According to PET-OMAD-S (machine-learned potential), CsRbMgSe2 (space group I-4m2) has a volume of 36.1 Å³ per atom. According to SCAN, 3C-aluminium nitride (under biaxial strain of -1% in the (001) plane) has a volume of 10.3 Å³ per atom. When unstrained AlN (P63mc) is measured, the volume is 10.43 Å³/atom (diffraction). According to OFR2, Ca2PbSe3 (space group P-3m1, no. 164) has a volume of 26.5 Å³ per atom. According to DFT (PBEsol), magnesium carbonate (MgCO3) (space group P321, no. 150) (ε_[0001] = -1%, uniaxial) has a volume of 9.4 Å³ per atom. Measurements on unstrained MgCO3 (R-3c) find a volume of 9.32 Å³/atom (diffraction).